Calculated properties

crystal	symmetry	system	functional	remark	calculated electronic band gap [eV]	experiment
hexagonal GeSe2	P6_3/mmc	-	HSE06	-	0.0	GeSe2 (P21/c): band gap = 2.74 eV (at an unstated temperature)
tetragonal Nb5O2	I4/mmm	-	HISS	-	0.0	-
C6H3Cl2NO2	P21/m	at 6 GPa	evGW0@r2SCAN	-	4.4	-
Ni2AuIn	P4/mmm	-0.75% biaxial strain in the (100) plane	TASK	-	0.0	-
trigonal Rb3ClBr2	P-3m1	-	evGW0@r2SCAN	-	7.6	-
V8Cd	I4/mmm	-	PBEsol+DMFT	-	0.0	-
monoclinic ZrHfSTeSe2	Pm	-2.25% biaxial strain in the (100) plane, other dimensions held	LDA	-	0.0	-
Pd4InSn2Sb	I4/mmm	on the lattice of Au4InSn2Sb	HSE06	-	0.0	-
orthorhombic IrCrTe	Cmcm	at 6 GPa	PBEsol+DMFT	-	0.0	-
orthorhombic VCa3N3	Cmcm	-	HSE06	-	1.9	-
4H hexagonal Ag	-	-3% uniaxial strain along [0001]	HSE06	-	0.0	unstrained Ag (Fm-3m): band gap = 0 eV (a metal, no gap)
rhombohedral Sn2Pb2MgS5	R3m	-	HSE06	-	0.3	-
hexagonal MnS	P6_3mc	-	LDA+SOC	not the ground state	0.0	-
orthorhombic Sc5AsS4	Immm	-	SCAN+rVV10	-	0.0	-
rhombohedral NbSeSH	R3m	-3% uniaxial strain along [11-20]	DD-r2SCANH	-	2.2	-
CoPSe	P21/c	at 3 GPa	HSE06	-	0.9	-
rhombohedral Co4Ir3	R3m	-2% uniaxial strain along [1-100]	HSEsol	-	0.0	-
rhombohedral IrCsS2	R3m	-	r²SCAN	-	1.6	-
triclinic C5H9NO3S	P1	at 4.5 GPa	DD-r2SCANH	-	7.1	-
trigonal IrNa2F6	P-31m	at 10 GPa	PBEsol+SOC	-	0.4	-
trigonal CoRu7Ta2	P3m1	-	HSE06	-	0.0	-
monoclinic C2H4O2SSe	Pc	-1% uniaxial strain along [010]	rVV10	-	2.8	-
orthorhombic AlCu5AgRh	Pmm2	+1.12% shear strain between [010] and [001]	N12	-	0.0	-
orthorhombic Al2CoCu2Nb	Pmma	+2% uniaxial strain along [010], other dimensions held	PBEsol	-	0.0	-
rhombohedral SbBSe	R-3m	+3% biaxial strain in the (0001) plane	HSE06	-	0.0	-
chalcopyrite CuBSe2	-	-	LDA	-	1.3	-
monoclinic SnCaSb2O8	C2/m	on the lattice of SrSnSb2O8	HSE06	-	3.0	-
Mg2Cd3S3Se2	Imm2	-1% uniaxial strain along [001]	HSE06	-	2.4	-
trigonal AlInAs2	P3m1	-1% biaxial strain in the (11-20) plane	DD-RSH-CAM	-	1.4	-
orthorhombic InNi2Co2U	C222_1	-	HSE06	-	0.0	-
tetragonal Fe2SmC2	I4/mmm	+1.5% biaxial strain in the (100) plane	PBEsol	-	0.0	-
monoclinic Bi4STe5	Cm	+2.25% shear strain between [010] and [001]	HSE06+D3(BJ)	-	0.9	-